ScAl$_{5}$N$_{6}$ (scandium aluminum nitride) (R3), neutral nitrogen-site vacancy (site 1 of 4), 24 atoms per supercell, pure elements as reference by r²SCAN => E$_{form}$ 6.5 eV
Li$_{5}$NCl$_{2}$ (R$\bar{3}$m), (11$\bar{2}$0) facet, d$_{slab}$ = 9.0 Å by r²SCAN => ionization potential (IP) 3.6 eV
K$_{2}$RhF$_{6}$ (potassium rhodium fluoride), (10$\bar{1}$0) slab, approx. thickness 10 Å, Rb instead of the outermost K by r²SCAN => net magnetic moment μ 0.1 μB/atom
GeSb$_{2}$Te$_{4}$ (R3m) by HSE03 => calculated direct gap E$_{g}$,dir 0.358 eV
C (R$\bar{3}$m), freestanding sheet, 5-layer slab by HSEsol (remark: doubtful) => work function Φ 4.4 eV [measured: C (P63/mmc): work function = 4.8 eV (film, 7 layers, Kelvin probe force microscopy in ultra-high vacuum)]
SnGe$_{2}$Si$_{3}$N$_{8}$ (C2/m) by HSEsol => calculated maximum gap around the Fermi energy 2.448 eV, calculated ε(lowest unoccupied) − ε(highest occupied) 2.448 eV
Bi$_{2}$InSbTe$_{6}$ (Pm) by LDA => calculated E$_{gap}$ 0.0 eV
TaNbB$_{2}$ (tantalum niobium boride) (Amm2), (0 1 0) facet, d$_{slab}$ = 6.5 Å by PET-OMAD-S (machine-learned potential) => surface energy per unit area 3.9 J/m²
TiSiO4 (F-43m) by r²SCAN => ΔE$_{f}$ -3.1 eV atom⁻¹
Cd2Hg3Se2Te3 (Cm), neutral Hg vacancy (site 3 of 3), 30-atom cell by PBE => mean outward displacement of first-shell atoms from the defect site -0.276 Å, maximum atomic displacement in the host lattice 0.310 Å
Pd$_{2}$Pt$_{2}$GeSi$_{3}$ (Pm), neutral platinum-site vacancy (next to 2 Ge, 4 Pd and 4 Si), 32-atom simulation cell by PBE => mean outward displacement of first-shell atoms from the defect site -0.095 Å, maximum atomic displacement in the host lattice 0.207 Å
KAlF$_{4}$ (potassium aluminum fluoride) (P4/mbm) by PBE0@PBE => calculated maximum gap around the Fermi energy 10.19 eV, calculated ε(lowest unoccupied) − ε(highest occupied) 10.19 eV
Pb$_{2}$GeSi$_{3}$N$_{8}$ (Pm) by PBE => mass density 6.126 g/cm^3, mean nearest-neighbor separation 1.820 Å, unit-cell edge length a 8.083 Å, unit cell dimension b 3.145 Å, c-axis lattice parameter 8.147 Å, conventional unit-cell parameter β 116.6 °
Pd$_{2}$GeSi (Pmn2$_{1}$), (1 0 0) facet, d$_{slab}$ = 5.2 Å by PBEsol => work function Φ 4.6 eV
Pb2TiNbO6 (P4/mmm), neutral O interstitial, 30-atom cell, from the pure elements by SevenNet-0 (machine-learned potential) => E$_{form}$ -2.0 eV
clausthalite (PbSe), (0 0 1) facet, d$_{slab}$ = 15.3 Å by LDA (remark: doubtful: it includes the strain energy of another functional's geometry) => surface energy per unit area 0.3 J/m²
Sc$_{5}$Ga$_{3}$O$_{12}$ (scandium gallium oxide) (R3) by PBE => average electron effective mass 0.58 m_e
WMoSi$_{2}$C$_{4}$ (P3m1), gallium dopant on a silicon site (site 1 of 2), 1/8 substitution by r²SCAN+SOC => mean density of states in a window of roughly ±0.4 eV centred on E$_{F}$ 0.381 states/eV per atom
Cs$_{2}$LiGaF$_{6}$ (cesium lithium gallium fluoride) (P$\bar{3}$m1) by PBEsol => relative permittivity ε$_{r}$ (electronic contribution, averaged over directions) 2.291, n$_{∞}$ (orientational average) 1.514, extraordinary minus ordinary refractive index -0.007
Fe$_{2}$CoNi intermetallic (Pmmm), (1 1 0) facet, d$_{slab}$ = 6.1 Å by PBEsol => work function Φ 5.0 eV
GeSi$_{4}$C (P3m1) by MS2 (remark: doubtful: it includes the strain energy of another functional's geometry) => ΔE$_{f}$ 0.4 eV atom⁻¹
TaW intermetallic (Cmmm), (0 1 0) facet, d$_{slab}$ = 9.3 Å by PBEsol => mean density of states in a window of roughly ±0.2 eV centred on E$_{F}$ 0.806 states/eV per atom
Ge$_{3}$Si$_{7}$C$_{2}$ (Cm) by r²SCAN => ΔE$_{f}$ 0.2 eV atom⁻¹
LaAgF$_{4}$ (lanthanum silver fluoride) (R$\bar{3}$m) by PBEsol => unit-cell edge length a 4.142 Å, c-axis lattice parameter 19.31 Å
LiGaSe$_{2}$ (lithium gallium selenide), (11$\bar{2}$0) slab, thickness: approx. 8 Å, indexing: ordered cell, substitution: S for outermost Se by HSE06 => ionization potential (IP) 6.4 eV
WMo intermetallic (Pmmm), (0 0 1) facet, d$_{slab}$ = 4.4 Å by PBE => mean density of states in a window of roughly ±0.2 eV centred on E$_{F}$ 0.978 states/eV per atom
NaPt$_{3}$B (sodium platinum boride) (P6/mmm), neutral boron-site vacancy, 30-atom simulation cell by PBEsol => mean density of states in a window of roughly ±0.4 eV centred on E$_{F}$ 0.355 states/eV per atom
Al$_{6}$SiGe (P$\bar{6}$m2) by MACE-MPA-0 (machine-learned potential) => bulk modulus B$_{0}$ 64 GPa
ScInN2 (P3m1), neutral In vacancy (site 2 of 3), 36-atom cell by PBE (remark: doubtful) => M$_{tot}$ per cell 0.106 μ_B, largest atomic spin magnetic moment 0.011 μ_B
InAlP2 (Pmc21), (010) surface, 20.8 Å film by PBEsol => mean nearest-neighbor separation 2.410 Å, distance between the top and bottom atomic planes of the slab 18.78 Å, closest atom–atom distance 2.362 Å
NaNO$_{2}$ (Imm2), (0 1 0) facet, d$_{slab}$ = 8.2 Å by r²SCAN (remark: doubtful: it includes the strain energy of another functional's geometry) => surface energy per unit area 0.4 J/m²
Ga$_{3}$Al$_{3}$N$_{5}$P (P3m1), neutral native aluminum interstitial, 36 atoms per supercell, pure elements as reference by PET-OMAD-S (machine-learned potential) => E$_{form}$ 3.3 eV